HSE06 gives BiCoF₆Tl (space group P3, #143) a theoretical least direct gap of 4.90 eV and a theoretical band gap with spin-orbit coupling of 4.22 eV. HSE06 gives Rb2HI (space group R-3m) a theoretical least direct gap of 4.52 eV, a theoretical band gap with spin-orbit coupling of 4.42 eV and a theoretical least direct gap with spin-orbit coupling of 4.45 eV. HSE06 gives KNp₃O₁₂Tl₂ (space group R3̄m, #166) a theoretical least direct gap of 2.29 eV, a theoretical band gap with spin-orbit coupling of 1.98 eV and a theoretical least direct gap with spin-orbit coupling of 1.98 eV. HSE06 gives N₂SeZr₂ (space group Immm, #71) a theoretical least direct gap of 2.49 eV and a theoretical band gap with spin-orbit coupling of 2.47 eV. HSE06 predicts that F₆PuRb₃ (space group P2₁/c, #14) has a theoretical least direct gap of 3.49 eV. HSE06 predicts that Rb2TlNpBr6 (space group P21/c) has a theoretical least direct gap of 3.73 eV. HSE06 predicts that LaN₄Pu₂ (space group Cmc2₁, #36) has a theoretical least direct gap of 1.08 eV. HSE06 predicts that GeMnS₄ (space group C2/m, #12) has a theoretical least direct gap of 1.37 eV. HSE06 gives CrMgO₈P₂Sr (space group P1̄, #2) a theoretical least direct gap of 4.29 eV. HSE06 gives HfN₂SeTh (space group P2₁/m, #11) a theoretical least direct gap of 3.50 eV, a theoretical band gap with spin-orbit coupling of 3.11 eV and a theoretical least direct gap with spin-orbit coupling of 3.45 eV. HSE06 predicts that C15H20N2O3 (space group Cc) has a theoretical least direct gap of 4.54 eV and a theoretical band gap with spin-orbit coupling of 4.54 eV. HSE06 predicts that CdCl₆Cs₄ (space group R3̄c, #167) has a theoretical least direct gap of 5.48 eV and a theoretical band gap with spin-orbit coupling of 5.43 eV. HSE06 predicts that La2NiO4 (space group P42/ncm) has a theoretical least direct gap of 3.88 eV. HSE06 predicts that CuHgI₆U (space group C2, #5) has a theoretical least direct gap of 0.35 eV. HSE06 predicts that CaHgI₄ (space group P2/m, #10) has a theoretical least direct gap of 2.37 eV, a theoretical band gap with spin-orbit coupling of 1.89 eV and a theoretical least direct gap with spin-orbit coupling of 2.15 eV. HSE06 predicts that InAlS3 (space group Cmc21) has a theoretical least direct gap of 3.10 eV and a theoretical band gap with spin-orbit coupling of 3.01 eV. GW (G0W0@r2SCAN) gives Ba₂CoO₆W (space group Fm3̄m, #225) a theoretical least direct gap of 2.64 eV, a theoretical band gap with spin-orbit coupling of 2.33 eV, a quasiparticle weight at valence top of 0.64 and a quasiparticle weight at conduction bottom of 0.67. As measured, it has a band gap of 2.46 eV (powder, diffuse reflectance). r2SCAN+rVV10 predicts that C₁₆H₁₄Cl₂CuN₄S₂ (space group P2₁/c, #14) has a theoretical least direct gap of 1.86 eV. r2SCAN+rVV10 gives C₁₃H₁₄N₂O₃ (space group P2₁, #4) a theoretical least direct gap of 3.77 eV. HSE06 predicts that Rb3TbY2Te6 (space group C2/m) (remark: 4f levels left out) has a theoretical least direct gap of 2.64 eV, a theoretical band gap with spin-orbit coupling of 1.69 eV and a theoretical least direct gap with spin-orbit coupling of 2.52 eV. HSE06 predicts that KPt₂S₃ (space group R3̄m, #166) has a theoretical least direct gap of 2.12 eV, a theoretical band gap with spin-orbit coupling of 2.03 eV and a theoretical least direct gap with spin-orbit coupling of 2.03 eV. HSE06 gives SSe₂ (space group P1, #1) a theoretical least direct gap of 2.50 eV and a theoretical band gap with spin-orbit coupling of 2.33 eV. r2SCAN+U gives CuFe₃O₁₆P₄ (space group Pm, #6) a theoretical least direct gap of 0.49 eV. HSE06 predicts that AgBr₃CsNa (space group P2₁/m, #11) has a theoretical least direct gap of 3.73 eV and a theoretical band gap with spin-orbit coupling of 3.64 eV. HSE06 predicts that Br₆Cs₂NiPb (space group Fm3̄m, #225) has a theoretical least direct gap of 2.83 eV and a theoretical band gap with spin-orbit coupling of 2.55 eV. HSE06 predicts that At₆Cs₂LiPu (space group Fm3̄m, #225) has a theoretical least direct gap of 2.47 eV. HSE06 predicts that C₁₂H₂₀Cl₂ORuS (space group P1̄, #2) has a theoretical least direct gap of 3.65 eV and a theoretical band gap with spin-orbit coupling of 3.61 eV. r2SCAN+rVV10 predicts that BaS₃Sr₂ (space group Immm, #71) has a theoretical least direct gap of 2.84 eV. HSE06 predicts that α-AlH₈KN₄ has a theoretical least direct gap of 4.63 eV and a theoretical band gap with spin-orbit coupling of 4.43 eV. HSE06 predicts that FeTe₂V (space group P2₁/c, #14) has a theoretical least direct gap of 0.55 eV. HSE06 gives C₁₀H₁₆N₂O₈Pd (space group P1, #1) a theoretical least direct gap of 4.60 eV and a theoretical band gap with spin-orbit coupling of 4.52 eV. HSE06 predicts that C24H31KN4O16 (space group P-1) has a theoretical least direct gap of 3.25 eV and a theoretical band gap with spin-orbit coupling of 3.25 eV.